Comparing methods with experiment: lattice thermal conductivity at 300 K

sulvanite-type Cu3VSe4: measured: 3.7 W/(m K) (thermal conductivity, polycrystal, 323 K); 5.79 W/(m K) (thermal conductivity, 295 K, home-made apparatus) | calculated: r2SCAN meta-GGA 7.1 W/(m K); Boltzmann equation in the hybrid HSE06, by the Boltzmann equation in HSE06 5.4 W/(m K); GGA-PBEsol 7.328 W/(m K); PET-OMAD-S (machine-learned potential) 7.307 W/(m K); Boltzmann equation in r2SCAN+rVV10 7.8 W/(m K); Boltzmann equation in r2SCAN 7.08 W/(m K)
CeOs4P12 (Im-3): measured: 10.5 W/(m K) (thermal conductivity, filled skutterudite, LaFe4P12 type, 5e+19 carriers per cm³, 298 K, p-type, as-grown) | calculated: r2SCAN meta-GGA 19 W/(m K)
diopside (CaMgSi2O6): measured: 5.02 W/(m K) (thermal conductivity, diopside, polycrystal, 298 K, average over crystal orientations) | calculated: Slack's formula on r2SCAN's elastic constants 11.6 W/(m K); r2SCAN meta-GGA 7.7 W/(m K); Boltzmann equation in r2SCAN 7.74 W/(m K)
CrSi2-type NbGe2: measured: 0.31 W/(cm K), or 31 W/(m K) (thermal conductivity) | calculated: r2SCAN meta-GGA 10 W/(m K)
SbSiTe3 (R-3): measured: 1 W/(m K) (thermal conductivity, polycrystal, 310 K, less the electrons' part) | calculated: r2SCAN+rVV10 2 W/(m K); Boltzmann equation in r2SCAN+rVV10 2 W/(m K); Boltzmann equation in PET-MAD, on a structure that the potential relaxed and DFT didn't, by the Boltzmann equation in a learned potential 2.72 W/(m K)
AlB2-type HfB2 (P6/mmm): measured: 107 W/(m K) (thermal conductivity, ceramic, 298 K, reaction spark plasma sintered, 95.4% dense) | calculated: r2SCAN meta-GGA 100 W/(m K)
Mn3Si2Te6 (P-31c): measured: 1.76 W/(m K) (thermal conductivity, in the basal plane, 300 K, PPMS four-probe thermal transport) | calculated: r2SCAN+rVV10 1.3 W/(m K)
4H-SiC (P63mc): measured: 5 W/(cm K), or 500 W/(m K) (thermal conductivity, 4H); 4.9 W/(cm K), or 490 W/(m K) (thermal conductivity, 4H, 298 K, high purity) | calculated: Boltzmann equation in r2SCAN 400.1 W/(m K); GGA-PBEsol 414.7 W/(m K); Boltzmann equation in the hybrid HSE06, by the Boltzmann equation in HSE06 434.6 W/(m K); r2SCAN meta-GGA 403.4 W/(m K); PET-OMAD-S (machine-learned potential) 406.6 W/(m K); PET-MAD-S 1.6 (machine-learned potential) 396.6 W/(m K)